## tetragonal Ti$_2$In (I4/mmm, #139)
r2SCAN results
bulk modulus B: 106 GPa

## In3Se4 (R-3m)
PBEsol results
magnetic moment: 0.00 Bohr magnetons per atom

## triclinic Sc$_4$Ga$_4$O$_{11}$ (P1, #1)
r²SCAN's bands fitted to HSE06's (with spin-orbit coupling) results
bandgap of the input band structure (HSE06 with SOC): 2.83 eV

## In2AsS (P4/mmm)
phonons alone in r²SCAN, at 300 K results
electron λ$_{mfp}$ (300 K, r2SCAN, any SOC correction applied): 10.5 nm
resistivity due to phonon scattering at room temperature, calculated with the r2SCAN functional and any correction for spin-orbit interaction: 16.94 μΩ·cm

## ZnSb2O6 (P42/mnm)
r2SCAN results
atomic volume: 11.3 Å3/atom
experiment: volume = 11.19 Å³/atom (diffraction)

## Co2Ir (Cmcm)
r2SCAN results
bulk modulus B: 221 GPa

## monoclinic Mn$_2$FeAl$_4$ (C2/m, #12)
r2SCAN results
reflectance at a wavelength of 58.4 nm from time-dependent density functional theory: 6.5 %
reflectance at a wavelength of 30.4 nm from time-dependent density functional theory: 0.21 %
TD-DFT optical penetration depth δ$_p$ at λ = 58.4 nm: 26.7 nm
TD-DFT optical penetration depth δ$_p$ at λ = 30.4 nm: 45.9 nm

## rhombohedral Ag$_3$Au$_2$Sn (R32, #155), start: r²SCAN
G0W0@r²SCAN results
G0W0 quasiparticle weight at the Fermi level (r2SCAN starting point): 0.78
band narrowing at E$_F$ from r2SCAN to G0W0: -2 %
G0W0 occupied bandwidth (r2SCAN starting point): 7.43 eV

## cubic NaCd$_3$(211) slab (Fm$\bar{3}$m, #225)
r²SCAN+rVV10 results
vacuum work function: 3.23 eV

## monoclinic LiVO$_3$ (C2/c, #15)
DD-r²SCANH results
minimum direct energy gap less the fundamental gap with the dielectric-dependent hybrid DD-r²SCANH: 0.13 eV

## SrZrP2 (R-3m)
r2SCAN results
crystal density: 4.32 g/cm³
decomposition energy (negative if stable): -28 meV per atom
E$_{coh}$: 5.00 eV/atom
DOS at E$_F$: 0.10 per eV per atom

## rhombohedral NaAcS$_2$ (R$\bar{3}$m, #166)
r2SCAN results
bulk modulus B: 37 GPa